Simulation summary

Q: What does DFT (PBEsol) give for Mg3ZnO4 (C2/m)?
A: The theoretical widest band gap in the vicinity of the Fermi level is 3.220 eV and the theoretical HOMO-LUMO energy gap ΔEHL is 3.220 eV.

Task: estimate the HSE06 hybrid DFT result for a sheet of HfS2 (P63mc) (2 layers).
Answer: electron affinity (EA) 4.92 eV

Q: What does SevenNet-0 (machine-learned potential) give for scheelite HfGeO4?
A: The atomic volume is 10.5 Å³ per atom.
Experiment gives HfGeO4 (I41/a) a volume of 10.34 Å³/atom (diffraction).

Task: estimate the DFT-LDA result for a Li(Fe) center in a sheet of FeS (x_Li = 5.56%).
Answer: height difference Δz between the highest and lowest atoms 2.470 Å, mean dopant–neighbour distance over the 4 closest atoms 2.241 Å and relative change in area per atom 0.278 %

Task: estimate the HSE06@PBE result for a (001) slab of beta-RuP4 (18.8 Å thin film).
Answer: theoretical minimum direct energy gap 1.198 eV
When bulk RuP4 (h, triclinic, P-1) is measured, the band gap is 0.64 eV (powder, 400 to 550 K, thermal gap, twice the resistivity activation energy, resistivity vs temperature).

Task: estimate the r2SCAN meta-GGA result for ordered SrZr0.5Ti0.5O3 (Fm-3m, no. 225).
Answer: atomic volume 13.0 Å³ per atom

Q: What does r2SCAN meta-GGA give for the (100) surface of CoPtSi2 (Pmn21) (8.6 Å film) (remark: doubtful: it includes the strain energy of another functional's geometry)?
A: The E_surf is 2.14 J/m^2.

Q: What does PET-OMat-S (machine-learned potential) give for rock-salt PbSe?
A: The isotropic shear modulus μ (Hill approximation) is 22.38 GPa, the polycrystalline Young's modulus (Hill) is 57.11 GPa, the c11 is 105.9 GPa, the c12 is 10.76 GPa, the c44 is 12.78 GPa and the polycrystalline Poisson's ratio ν (Hill average) is 0.276.
Experimentally, it has a shear modulus of 25.9 GPa (clausthalite), a Young's modulus of 64.3 GPa (polycrystal, resonant ultrasound spectroscopy), a C11 of 124 GPa (cubic), a C12 of 19 GPa (cubic), a C44 of 15.9 GPa (rock salt, 298 K) and a Poisson's ratio of 0.28.

Q: What does WC give for a (100) slab of ordered Ge0.5Si0.5O2 (Cmmm, no. 65) (6.1 Å thin film)?
A: The theoretical minimum direct energy gap is 3.215 eV.

Q: What does DFT (PBEsol) give for TaVP2O10 (Cm, no. 8) (remark: doubtful)?
A: The CBM effective mass is 3.78 m₀.

Task: estimate the DFT (PBE) result for a (110) slab of KTl2Bi (Fm-3m, no. 225) (11.5 Å thin film).
Answer: E_surf 0.22 J/m^2

Task: estimate the DFT-LDA result for a Nb(Ta)^0 center in TaNb2N3 (P-6m2, no. 187) (24 atoms per supercell, pure elements as reference).
Answer: defect formation energy -0.03 eV

Task: estimate the revTPSS result for a (001) slab of CeO2 (I4_1/amd, no. 141) (5.9 Å thin film) (remark: doubtful: it includes the strain energy of another functional's geometry).
Answer: E_surf 0.79 J/m^2
When CeO2 (Fm-3m) is measured, the mean surface energy is 0.86 J/m² (surface enthalpy, hydrated surface, averaged over facets, calorimetry on nanoparticles).

Q: What does PET-OMAD-S (machine-learned potential) give for TiVSi4 (Amm2, no. 38)?
A: The isotropic shear modulus μ (Hill approximation) is 90.89 GPa and the polycrystalline Young's modulus (Hill) is 225.5 GPa.

Q: What does DFT (PBEsol) give for a (001) thin film of Mo (approximately 8 Å thick, with Ag on the outermost Mo sites)?
A: The electron work function is 4.57 eV.

Task: estimate the HSE06 hybrid DFT result for a sheet of Bi2Te2Se (R-3m) (2 layers).
Answer: ionization potential (IP) 5.32 eV

Task: estimate the PET-OMat-S (machine-learned potential) result for ordered YbSe0.25S0.75 (Pm-3m, no. 221).
Answer: transverse elastic wave velocity in the polycrystal 1.967 km s⁻¹ and elastic Debye temperature θD 240.2 K

Q: What does MEAM (force field) give for CoCu (P2/m, no. 10)?
A: The isotropic shear modulus μ (Hill approximation) is 70.31 GPa, the polycrystalline Young's modulus (Hill) is 186.4 GPa, the polycrystalline Poisson's ratio ν (Hill average) is 0.326, the vL (polycrystal) is 5.578 km s⁻¹, the transverse elastic wave velocity in the polycrystal is 2.836 km s⁻¹ and the elastic Debye temperature θD is 417.6 K.

Q: What does DFT (PBEsol) give for a (001) slab of BaLa2HfO6 (P2_1/c, no. 14) (13.1 Å thin film)?
A: The electron affinity (EA) is 1.15 eV.

Task: estimate the DFT (PBEsol) result for RuCuAl4 (I422).
Answer: density of states within about 0.4 eV of the Fermi energy 0.491 states/eV per atom

Q: What does r2SCAN meta-GGA give for the (010) surface of SnGe2N4 (P21/m) (4.8 Å film)?
A: The E_surf is 2.05 J/m^2.

Task: estimate the DFT (PBE) result for Li5Al4 (P-3m1, no. 164) (remark: without LO-TO splitting).
Answer: highest phonon wavenumber at q = 0 (without LO–TO splitting) 388 cm⁻¹

Q: What does PBE+D3 give for ordered Mg0.25Cd0.25Zn0.5O (Amm2, no. 38)?
A: The reciprocal of the direction-averaged inverse hole effective mass is 0.521 m₀ and the excess enthalpy over a mechanical mixture of Cmmm MgZnO2 and Cmmm CdZnO2 is 19.65 meV atom⁻¹.

Task: estimate the MACE-MPA-0 (machine-learned potential) result for ordered Ge0.5Si0.5SO (C2, no. 5).
Answer: atomic volume 19.3 Å³ per atom